{"compound": "C4TaTi2V3", "space_group": "P-3m1", "system": "at 4 GPa", "method": "hybrid DFT (HSE06)", "DOS near E_F (about ±0.2 eV) [states/eV per atom]": 0.312, "spin polarization ratio near the Fermi energy [%]": 15.95, "maximum local spin moment [Bohr magnetons]": 0.985}
{"compound": "BiCa2Sb3Sn4", "space_group": "Pm", "method": "BLYP", "DOS near E_F (about ±0.2 eV) [states/eV per atom]": 0.376}
{"compound": "Au2Ni", "space_group": "C2/m", "system": "at 8 GPa", "method": "hybrid DFT (HSE06)", "DOS near E_F (about ±0.2 eV) [states/eV per atom]": 0.252, "spin polarization ratio near the Fermi energy [%]": -18.45, "maximum local spin moment [Bohr magnetons]": 0.937}
{"compound": "SrAg4Zn", "space_group": "P-6m2", "system": "+3% biaxial strain in the (0001) plane, other dimensions held", "method": "WC", "DOS near E_F (about ±0.2 eV) [states/eV per atom]": 0.443}
{"compound": "CoN3Pd", "space_group": "R3c", "method": "DFT (r2SCAN)", "DOS near E_F (about ±0.2 eV) [states/eV per atom]": 0.490}
{"compound": "Cu2GePSc", "space_group": "I4mm", "method": "optB88-vdW", "DOS near E_F (about ±0.2 eV) [states/eV per atom]": 0.485}
{"compound": "PtTa", "space_group": "Pmma", "method": "DFT-PBEsol", "DOS near E_F (about ±0.2 eV) [states/eV per atom]": 0.787, "⟨v_F⟩ [10⁵ m/s]": 4.024, "G_VRH [GPa]": 121.5, "VRH-averaged elastic modulus E [GPa]": 316.9, "Poisson's ratio (Hill)": 0.304, "polycrystalline longitudinal sound velocity [km s⁻¹]": 4.694}
{"compound": "AgSr5", "space_group": "P4/mmm", "system": "under biaxial strain of +1% in the (100) plane", "method": "hybrid DFT (HSE06)", "DOS near E_F (about ±0.2 eV) [states/eV per atom]": 0.960, "E_strain [meV/atom]": 1.106, "mean in-plane normal stress in the tension-positive convention [GPa]": 0.319}
{"compound": "AlOSc3", "space_group": "Pm-3m", "method": "HSE03", "DOS near E_F (about ±0.2 eV) [states/eV per atom]": 0.557}
{"compound": "BaPRu2Si", "space_group": "I4mm", "method": "DFT (LDA)", "DOS near E_F (about ±0.2 eV) [states/eV per atom]": 0.389}
{"compound": "BiRh4Zn3", "space_group": "I4/mmm", "method": "LDA (VWN)", "DOS near E_F (about ±0.2 eV) [states/eV per atom]": 0.260}
{"compound": "AlB2-type CrB2", "space_group": "P6/mmm", "method": "LDA+SOC", "remark": "doubtful: the run may have ended in a false, metastable or unconverged electronic or spin state", "DOS near E_F (about ±0.2 eV) [states/eV per atom]": 1.156, "⟨v_F⟩ [10⁵ m/s]": 2.735, "maximum local spin moment [Bohr magnetons]": 0.000, "measured": "ordered moment = 0.5 μB (hexagonal C32 (AlB2-type), single crystal, for Cr, neutron scattering)"}